Simulation summary

## LuRh3B2 (lutetium rhodium boride) (P6/mmm, No. 191)
DFT-r2SCAN results
E_form: -0.76 eV per atom

## ErNi3Si (I4mm)
DFT-r2SCAN results
ρ: 8.79 g/cm³
formation energy with respect to competing phases: 67 meV atom⁻¹
N(EF): 0.53 per eV per atom

## Mo6BaS8 Chevrel phase
DFT-PBEsol results
cell volume per atom: 18.8 Å³ per atom
experiment: volume = 19.54 Å³/atom (177 K, diffraction)

## Be2(BO3)F (R32)
DFT-r2SCAN results
E_form: -3.01 eV per atom

## lead(II,IV) oxide (Pbam, No. 55)
derived from DFT (r2SCAN) results
Eg (r2SCAN starting point of G0W0): 1.35 eV

## (001)-oriented strontium metaborate surface (Pbcn, No. 60)
DFT-r2SCAN results
surface energy per unit area: 0.38 J m⁻²

## BeGeP2 (I-42d)
GW (G0W0@HSE06) results
calculated Eg: 1.97 eV

## trigonal tellurium
r2SCAN+rVV10 results
shear modulus G: 16 GPa
E-modulus: 39 GPa
experiment: shear modulus = 16.7 GPa (A8), Young's modulus = 41.2 GPa (A8)